Computed values

GGA-PBEsol gives CsScCl4 in P42/nmc (+1% biaxial strain in the (001) plane) a theoretical minimum direct energy gap of 4.580 eV.

PBE0@PBE predicts that rh-indium oxide (biaxially strained by +1% in the (0001) plane) has a theoretical E_gap of 3.0 eV. Measurements on unstrained In2O3 (corundum (α), R-3c) find an optical gap of 3.7 eV.

GGA-PBE predicts that MoRuN2 in P3m1 has a V/N of 12 A^3/atom.

r²SCAN gives ThP2C in R-3m a formation enthalpy of -0.1 eV per atom.

PET-OMAD-S (machine-learned potential) predicts that MoNbN2 in Pnnm has a V/N of 10 A^3/atom.

GFN1-xTB (tight binding) gives α-Si3N4 in P31c (-1.5% uniaxial strain along [0001], other dimensions held) a theoretical minimum direct energy gap of 4.775 eV. Experimentally, unstrained Si3N4 (P31c) has an optical gap of 5.6 eV (powder, diffuse reflectance edge).

DFT-LDA gives MoWO4 in P-6m2 (biaxially strained by -3% in the (0001) plane) a me* of 0.64 m0.

GGA-PBEsol predicts that Al2Mg3O6 in R3m (+1.6% equibiaxial strain in (0001), other strain components zero) has a ΔE vs. the undeformed cell of 6.186 meV/atom and an average in-plane stress (tensile positive) of 5.914 GPa.